Computed values

| Formula | Symmetry | Case | Method | Remark | Result | measured |
|---|---|---|---|---|---|---|
| tetragonal Au4SnSb | P4mm, tetragonal | - | OFR2 | - | energy of formation -0.02 eV per atom | - |
| RhCuTe4 | P2/m | at 4 GPa | HSE | - | lowest optical phonon at the zone centre (negative if imaginary) 71.20 cm⁻¹ | - |
| orthorhombic TiMo2 | Cmcm, orthorhombic | - | r²SCAN | - | density 8.447 g/cm³; mean distance to the nearest neighbour 2.708 Å; lattice constant a 4.400 Å; lattice constant b 13.58 Å; lattice constant c 3.156 Å; mean distance from the Ti site to its 8 nearest neighbours 2.761 Å | - |
| orthorhombic Zn2CdHgS3Se | Amm2, orthorhombic | +2.25% equibiaxial strain in (100) | Stillinger-Weber (force field) | - | lowest optical phonon at the zone centre (negative if imaginary) 62.99 cm⁻¹ | - |
| tetragonal CaAg3Ga | I4mm, tetragonal | - | HSE | - | density of states within about 0.2 eV of the Fermi level 0.336 states/eV per atom | - |
| triclinic CuSeO3 (copper(II) selenite) | P-1, triclinic | - | HSE06+D3(BJ) | not the ground state | volume 13.7 Å³ per atom | CuSeO3 (P21/c): volume 13.36 Å³/atom (diffraction) |
| tetragonal SrPt2GaAl | I-4m2, tetragonal | - | GGA-PBEsol | - | bulk modulus 103 GPa | - |
| cubic NbCoSi | F-43m, cubic | +3% strain applied along the [111] axis | GGA-PBEsol | doubtful | static permittivity 34.1 | - |
| rhombohedral Ti3Bi2 | R-3m, rhombohedral | - | r2SCAN+rVV10 | - | volume 21.0 Å³ per atom | - |
| NaB2NbO6 | R-3 | - | r2SCAN+D3(BJ)-ATM | doubtful | hole mass (harmonic mean over directions) 1.903 m_e | - |
| rhombohedral NaScTe2 | R-3m, rhombohedral | - | HSE | - | calculated band gap 1.47 eV | band gap 1.2 eV (powder, optical absorption) |
| hexagonal Zr4InN2S | P-6m2, hexagonal | cell parameters taken from Zr4InC2S | HSE | - | calculated band gap 0.00 eV | - |
| trigonal La3GeS2 | P-3m1, trigonal | - | PET-OMAD-S (machine-learned potential) | - | shear modulus (Hill average) 21.15 GPa; Young's modulus (Hill average) 57.69 GPa; elastic constant C11 103.0 GPa; elastic constant C12 49.49 GPa; elastic constant C13 65.38 GPa; elastic constant C33 74.01 GPa | - |
| tetragonal K2NaNbSe4 | I-42m, tetragonal | - | HSE | - | mean electron mass 0.84 electron masses | - |
| Ba2Cu2HfSe5 | C2/m | - | HISS | - | calculated band gap 1.17 eV | - |
| Ba4PBr5 | Immm | - | GGA-PBEsol | - | mean electronic relative permittivity 4.144; long-wavelength refractive index (mean over directions) 2.036 | - |
| tetragonal BeMgSn2Sb4 | I-42m, tetragonal | - | LDA (VWN) | - | calculated band gap 0.00 eV | - |
| orthorhombic MoNbS2Se2 | Amm2, orthorhombic | - | BEEF-vdW | - | volume 21.5 Å³ per atom | - |
| CsKZn2P2 | P-3m1 | - | PET-OMat-S (machine-learned potential) | - | volume 27.1 Å³ per atom | - |
| wurtzite gallium(III) phosphide | - | - | r2SCAN50 | - | calculated smallest direct gap 4.497 eV | GaP (P63mc): band gap 2.19 eV (nanostructure, film, 10 K, photoluminescence excitation) |
| tetragonal Zn4BiTeSBr | I-4m2, tetragonal | - | MACE-MPA-0 (machine-learned potential) | - | lowest optical phonon at the zone centre (negative if imaginary) -63.38 cm⁻¹ | - |
| hexagonal ZrHf2B6 | P6/mmm, hexagonal | - | r²SCAN | - | energy of formation -1.08 eV per atom | - |
| PtPdAgIn | Pmmm | - | HSE | - | density of states within about 0.2 eV of the Fermi level 0.179 states/eV per atom; mean Fermi velocity 6.906 10⁵ m/s | - |
| rhombohedral GaS (gallium(II) sulfide) | R-3m, rhombohedral | -1% strain applied along the [11-20] axis | MACE-MPA-0+D3(BJ) (machine-learned potential) | - | energy relative to the unstrained cell 0.714 meV/atom; uniaxial stress, positive in tension -1.046 GPa | - |
| FeSi-type ruthenium monosilicide | - | - | HSE | - | calculated band gap 0.75 eV | band gap 0.31 eV (activated resistivity) |
| Al2PbBr6 | R3 | - | vdW-DF2 | without LO-TO splitting | top optical phonon 453 cm⁻¹ | - |
| AcF2I | P-3m1 | -2.4% uniaxial strain along [1-100] | HISS | - | calculated smallest direct gap 5.709 eV | - |
| rhombohedral ZnAlAsSe | R3m, rhombohedral | -1.5% equibiaxial strain in (0001) | HSE | - | calculated smallest direct gap 2.470 eV | - |
| orthorhombic NaGaH4 (sodium tetrahydrogallate) | Cmcm, orthorhombic | - | PET-MAD-S 1.6+D3(BJ) (machine-learned potential) | - | volume 12.7 Å³ per atom | volume 13.32 Å³/atom (diffraction) |
| cubic La3CSb | Pm-3m, cubic | - | r2SCAN+D3(BJ) | - | density of states within about 0.2 eV of the Fermi level 0.701 states/eV per atom | - |
| tetragonal ZrTa3Si4Te4 | I4mm, tetragonal | - | GGA-PBEsol | - | density of states within about 0.4 eV of the Fermi level 0.391 states/eV per atom | - |
| ScTaO4 | I41/a | - | GGA-PBEsol | doubtful: the cell is unstable against strain in DFT | elastic constant C11 337.3 GPa; elastic constant C12 156.9 GPa; elastic constant C13 65.69 GPa; elastic constant C33 254.5 GPa; elastic constant C44 8.04 GPa | - |